Simulation summary

We ran GGA-PBE on sudovikovite (platinum diselenide) and found that its near-Fermi-level density of states (DOS, window half-width ≈ 0.2 eV) is 0.221 states/eV per atom. When Pd3Ag3Ge2 (space group R-3m, rhombohedral) (under 4 GPa) is calculated with GGA-PBE, the near-Fermi-level density of states (DOS, window half-width ≈ 0.2 eV) is 0.440 states/eV per atom. We ran rev-vdW-DF2 on SiGe2C (space group P3m1) and found that its near-Fermi-level density of states (DOS, window half-width ≈ 0.2 eV) is 0.340 states/eV per atom and its average vF is 7.351 10⁵ m/s. We ran r²SCAN on CrW3CN3 (space group P3m1) and found that its near-Fermi-level density of states (DOS, window half-width ≈ 0.2 eV) is 0.465 states/eV per atom. We ran r2SCAN+D4 on Ga2PSb (space group P3m1, trigonal) (remark: doubtful) and found that its near-Fermi-level density of states (DOS, window half-width ≈ 0.2 eV) is 0.021 states/eV per atom. When La2CuGa (space group P4/mmm) is calculated with GGA-PBE, the near-Fermi-level density of states (DOS, window half-width ≈ 0.2 eV) is 0.943 states/eV per atom and the average vF is 3.111 10⁵ m/s. We ran GGA-PBEsol on LaCrGe3 (space group P63/mmc, hexagonal) (uniaxial [11-20] strain of +3%, laterally clamped) and found that its near-Fermi-level density of states (DOS, window half-width ≈ 0.2 eV) is 0.414 states/eV per atom, its electron spin polarization in an energy window around EF is -28.41 % and its largest single-site spin moment (m_max) is 1.554 Bohr magnetons. Experimentally, unstrained LaCrGe3 (hexagonal BaNiO3-type, P63/mmc) has an ordered moment of 1.22 μB (for Cr, neutron diffraction). We ran GGA-PBEsol on NiSn (space group Pnma, orthorhombic) (under uniaxial strain of -2.25% in the [001] direction) and found that its near-Fermi-level density of states (DOS, window half-width ≈ 0.2 eV) is 0.293 states/eV per atom, its energy relative to the unstrained structure is 1.135 meV/atom and its uniaxial stress (tension positive) is -0.880 GPa. We ran GGA-PBEsol on B2 ErZn (space group Pm-3m, cubic) (remark: doubtful) and found that its near-Fermi-level density of states (DOS, window half-width ≈ 0.2 eV) is 7.970 states/eV per atom, its average vF is 0.476 10⁵ m/s and its electron spin polarization in an energy window around EF is -92.26 %. When Pt2SnTe6 (space group P-3m1, trigonal) is calculated with PBE+D3(BJ), the near-Fermi-level density of states (DOS, window half-width ≈ 0.2 eV) is 0.480 states/eV per atom. When PdPtSe2 (space group R3m, rhombohedral) is calculated with DFT-LDA, the near-Fermi-level density of states (DOS, window half-width ≈ 0.2 eV) is 0.529 states/eV per atom and the average vF is 6.736 10⁵ m/s. When PtFe3 (space group P2/m) is calculated with GGA-PBEsol, the near-Fermi-level density of states (DOS, window half-width ≈ 0.2 eV) is 0.751 states/eV per atom, the average vF is 3.525 10⁵ m/s, the electron spin polarization in an energy window around EF is -53.74 % and the largest single-site spin moment (m_max) is 2.790 Bohr magnetons. Measurements on PtFe3 (Pm-3m) find an ordered moment of 2.7 μB (for Fe). When a sheet of VWSe4 (on the lattice of MoWSe4) is calculated with WC, the near-Fermi-level density of states (DOS, window half-width ≈ 0.2 eV) is 0.618 states/eV per atom and the largest single-site spin moment (m_max) is 0.356 Bohr magnetons. We ran GGA-PBE on Co3PtSi4 (space group R3, rhombohedral) (under +3.6% shear between [0001] and [1-100]) and found that its near-Fermi-level density of states (DOS, window half-width ≈ 0.2 eV) is 0.432 states/eV per atom, its energy relative to the unstrained structure is 3.524 meV/atom and its shear stress τ is 2.637 GPa. When titanium monosulfide (TiS) (space group F-43m, cubic) is calculated with GGA-PBE, the near-Fermi-level density of states (DOS, window half-width ≈ 0.2 eV) is 1.357 states/eV per atom, the average vF is 2.554 10⁵ m/s, the electron spin polarization in an energy window around EF is 46.86 %, the largest single-site spin moment (m_max) is 0.600 Bohr magnetons and the energy relative to the R-3m phase is 388.1 meV/atom. When VCuI2F (space group P2/m, monoclinic) (fixed VCuBr2F cell) is calculated with GGA-PBEsol, the near-Fermi-level density of states (DOS, window half-width ≈ 0.2 eV) is 0.524 states/eV per atom, the electron spin polarization in an energy window around EF is 76.32 % and the largest single-site spin moment (m_max) is 2.314 Bohr magnetons.